[HISS] HgPb2Sn2Te5 [Imm2]: volume per atom = 33 Å3/atom
[r2SCAN+D4] Cu2AlGaSe2Te2 [C2]: volume per atom = 24 Å3/atom
[vdW-DF3-opt1] BaBi2Te4 [R-3m]: volume per atom = 36 Å3/atom
[LDA] K2Li2SeTe [P4mm], uniaxial strain ∥ [110]: -1.2%: volume per atom = 25 Å3/atom
[PET-OMat-S (machine-learned potential)] SrAg2S2 [I41/amd], uniaxial strain ∥ [110]: -2%: volume per atom = 24 Å3/atom
[BEEF-vdW] Sc2Au2CdCu [I4/mmm]: volume per atom = 19 Å3/atom
[r²SCAN] RhAg2CuAl4 [P3m1]: volume per atom = 16 Å3/atom
[PET-OMat-S (machine-learned potential)] ScCo2Hf [Fm-3m]: volume per atom = 16 Å3/atom
[r²SCAN] Ti2TaCu3 [P2/m]: volume per atom = 14 Å3/atom
[SevenNet-0 (machine-learned potential)] BaPdF6 [Fm-3m]: volume per atom = 23 Å3/atom
[HSEsol] MoO3 [Pnna]: volume per atom = 14 Å3/atom; vs lab value: MoO3 (Pnma): volume = 12.68 Å³/atom (293 K, diffraction)
[PBEsol] La3Y3InGa2Ge3 [C2], (001) plane strained biaxially by -3%: volume per atom = 24 Å3/atom
[r²SCAN] Na3BiSb2Te6 [C2/m]: volume per atom = 32 Å3/atom
[BEEF-vdW] Ti3Ru3IrRh2Al3 [Imm2]: volume per atom = 14 Å3/atom
[HSE06] Ga2TeSSe [Cc]: volume per atom = 29 Å3/atom
[PBEsol] Al2O3 [P63/mmc]: volume per atom = 9 Å3/atom; vs lab value: Al2O3 (R-3c): volume = 8.48 Å³/atom (diffraction)
[PBEsol] Hf3SnS8 [P2]: volume per atom = 22 Å3/atom
[SevenNet-l3i5 (machine-learned potential)] W3Cr [Fm-3m]: volume per atom = 15 Å3/atom
[r²SCAN] Y2Ir2Cu [Immm]: volume per atom = 20 Å3/atom
[PET-OMat-S (machine-learned potential)] CaNiPdSi2 [I-4m2]: volume per atom = 17 Å3/atom
[AM05] Ba3Ca [Fm-3m]: volume per atom = 55 Å3/atom
[PET-MAD-S 1.6+D3(BJ) (machine-learned potential)] HfZrSnS6 [Cm], +2% biaxial strain in the (001) plane: volume per atom = 23 Å3/atom
[SCAN] PtGe2 [Fm-3m]: volume per atom = 18 Å3/atom; vs lab value: PtGe2 (Pnnm): volume = 17.39 Å³/atom (diffraction)
[LDA] TiCu2Al [Fm-3m]: volume per atom = 13 Å3/atom; vs lab value: volume = 13.66 Å³/atom (diffraction)
[AM05] InAl7N5P3 [Pm]: volume per atom = 14 Å3/atom
[PBEsol] TaIrSi [F-43m], uniaxial strain ∥ [111]: -3%: volume per atom = 17 Å3/atom; vs lab value: unstrained TaIrSi (Pnma): volume = 14.64 Å³/atom (diffraction)
[PBEsol] CaP4 [P21/c]: volume per atom = 23 Å3/atom
[HSE06+D3] montroydite (HgO) [Pnma], +2% biaxial strain in the (001) plane: volume per atom = 18 Å3/atom; vs lab value: unstrained HgO (Pnma): volume = 16.07 Å³/atom (diffraction)
[SOGGA11] TaAl5 [Amm2]: volume per atom = 17 Å3/atom
[SevenNet-l3i5 (machine-learned potential)] NbSn [P213]: volume per atom = 20 Å3/atom
[Stillinger-Weber (force field)] sphalerite (ZnS), (110) plane strained biaxially by +0.8%: volume per atom = 20 Å3/atom; vs lab value: unstrained ZnS (F-43m): volume = 19.84 Å³/atom (diffraction)
[PBEsol] Ca2ZnO3 [P21/m]: volume per atom = 12 Å3/atom